Formula, Space group, System, Theory, Atomic volume [Å³ per atom], measured
Co₄AgPdSn₂, R3m, -, DFT (PBEsol), 14.2, -
spinel cadmium chromium selenide, -, -, DFT (PBEsol), 21.8, volume 22.07 Å³/atom (diffraction)
InGa3O6, R3, -0.8% biaxial strain in the (0001) plane, GFN1-xTB (tight binding), 11.0, -
SnSiGe₂, R3m, (0001) in-plane biaxial strain of +2%, DFT-LDA, 24.5, -
Pt₃RhAl₄, R3, -, DFT (PBEsol), 14.2, -
CrPCl, P-6m2, -, DFT-LDA, 18.8, -
WMoGeSi3, Amm2, -, DFT (PBEsol), 13.7, -
AuGaSe2, P-6m2, -, DFT-LDA, 25.6, -
NiPt3Si4, Pm, -1.2% biaxial strain in the (001) plane, DFT (PBE), 14.4, -
Ge₂Si, Fm-3m, -, PET-OMat-S (machine-learned potential), 19.4, -
silica (SiO₂), Ama2, -, WC, 15.5, SiO2 (P3221): volume 12.56 Å³/atom (diffraction)
TaRuN₂, P-6m2, -, PET-OMat-S (machine-learned potential), 10.7, -
InGaP₂, Cm, uniaxial [100] strain of -0.75%, PET-OMat-S (machine-learned potential), 23.5, -
HfZrTi₂NbN₅, Imm2, uniaxial [010] strain of -1%, DFT (PBEsol), 10.4, -
GeSi2, Imm2, at 2 GPa, GFN1-xTB (tight binding), 22.2, -
La₂TaAsO₈, Cm, -, CHGNet 0.3.0 (machine-learned potential), 13.2, -